First-principles data

Formula & Space group & System & Theory & Result \\
\hline
CuGePS & R3m, no. 160 & - & r2SCAN+rVV10 & mean atomic volume 18.5 Å³/atom \\
YSeBr & Pmmn & - & an estimate of Ce³⁺'s light (PBEsol ΔSCF and a learned potential's force constants) & estimated ΔE$_{Stokes}$(Ce³⁺) 0.36 eV; predicted full width at half maximum of each of the two Ce³⁺ emission sub-bands at 300 K 230 meV \\
Fe$_8$MnTa$_3$ & R3m, no. 160 & - & DFT (r2SCAN) & density 10.94 g/cm^3; energy relative to the most stable decomposition products -6 meV per atom; crystal binding energy relative to isolated atoms 5.47 eV/atom; total DOS at the Fermi energy 0.57 per eV per atom \\
In32P31N & P-43m & - & r2SCAN+rVV10 & density 4.80 g/cm^3; energy relative to the most stable decomposition products 18 meV per atom; crystal binding energy relative to isolated atoms 3.45 eV/atom \\
Pd6Ag5Ga & Immm & - & DFT (r2SCAN) & mean formation energy of a set of vacancies 0.88 eV \\
Al$_2$Co$_4$FeCr & R$\bar{3}$m, no. 166 & - & DFT (r2SCAN) & mean atomic volume 11.3 Å³/atom \\
AgZnGaSe3 & C2221 & neutral Ag vacancy & r2SCAN+rVV10 & net magnetic moment of the vacancy supercell relative to the pristine supercell 0.00 μB \\
InCu$_3$ & Pmmn, no. 59 & - & DFT (r2SCAN) & compression modulus 121 GPa \\